{"formula": "ordered GaP₀.₈₇₅Sb₀.₁₂₅", "sg": "I4̄2m, tetragonal", "case": "-0.8% (001) biaxial strain", "xc": "GFN1-xTB (tight binding)", "cell volume per atom [Å^3/atom]": 23.0}
{"formula": "TiRhCoIn", "sg": "I4̄m2, tetragonal", "xc": "DFT-PBEsol", "magnetic moment per atom [μ_B/atom]": 0.00}
{"formula": "Ta₄IrCu₃", "sg": "Pmmm, orthorhombic", "case": "[010] axis strained uniaxially by +2.25%", "xc": "hybrid DFT (HSE06)", "near-Fermi-level density of states (DOS, window half-width ≈ 0.2 eV) [states/eV per atom]": 0.616, "strain energy [meV per atom]": 2.090, "uniaxial stress (tension positive) [GPa]": 2.094}
{"formula": "Ti₂Ru", "sg": "P3̄m1, trigonal", "xc": "PBEsol+SOC", "near-Fermi-level density of states (DOS, window half-width ≈ 0.2 eV) [states/eV per atom]": 1.002, "maximum local spin moment [μ_B]": 0.792, "magnitude of the largest atomic orbital magnetic moment [μ_B]": 0.019}
{"formula": "Sb₃Se₃O", "sg": "P6₃/m, hexagonal", "case": "in the Bi₃Se₃O lattice", "xc": "DFT (r2SCAN)", "average distance from each atom to its closest neighbor [Å]": 2.389, "d_avg (Sb site to first-shell neighbours) [Å]": 2.127}
{"formula": "Ti₈MoWNi₆", "sg": "I4/mmm, tetragonal", "xc": "MACE-MPA-0 (machine-learned potential)", "cell volume per atom [Å^3/atom]": 14.2}
{"formula": "SnGe2SiO8", "sg": "Cmmm", "xc": "DFT-PBEsol", "average electron effective mass [mₑ]": 0.25}
{"formula": "TiMoNiAl₅", "sg": "Pmm2, orthorhombic", "xc": "DFT-PBEsol", "enthalpy of formation [eV per atom]": -0.35}
{"formula": "In₅AlP₄Sb₂", "sg": "Cm, monoclinic", "case": "+1% strain along the [010] axis, no transverse cell relaxation", "xc": "DFT (r2SCAN)", "strain energy [meV per atom]": 0.901, "uniaxial stress (tension positive) [GPa]": 1.065}
{"formula": "C₂₂H₈NiO₆S₁₂", "sg": "P2₁/c, monoclinic", "case": "P = 3 GPa", "xc": "r2SCAN+D3(BJ)", "cell volume per atom [Å^3/atom]": 12.3, "expt.": "C22H8NiO6S12 (P21/c) at ambient pressure: volume = 14.38 Å³/atom (290 K, diffraction)"}
{"formula": "NbCd₃", "sg": "Pm3̄m, cubic", "xc": "DFT (r2SCAN)", "stiffness matrix element C44 [GPa]": 67.04, "Poisson's ratio (Voigt–Reuss–Hill average)": 0.287, "longitudinal wave velocity of the polycrystalline aggregate [km/s]": 4.380, "shear sound speed (polycrystalline) [km/s]": 2.396, "ΘD (elastic) [K]": 295.1}
{"formula": "InPS₃Se", "sg": "P1, triclinic", "xc": "hybrid DFT (HSE06)", "enthalpy of formation [eV per atom]": -0.43}
{"formula": "UPdPt₄", "sg": "F4̄3m, cubic", "xc": "SevenNet-l3i5 (machine-learned potential)", "enthalpy of formation [eV per atom]": -0.57}
{"formula": "Sc₃Sb₂Bi", "sg": "P6₃/mmc, hexagonal", "xc": "hybrid DFT (HSE06)", "remark": "doubtful: it includes the strain energy of another functional's geometry", "enthalpy of formation [eV per atom]": -1.05}
{"formula": "AgCuNiSn", "sg": "Pmmm", "case": "on the lattice of AgCuPdSn", "xc": "PBEsol+DMFT", "calculated Eg [eV]": 0.00}
{"formula": "NbVO₄", "sg": "Pmc2₁, orthorhombic", "xc": "hybrid DFT (HSE06)", "maximum local spin moment [μ_B]": 1.630}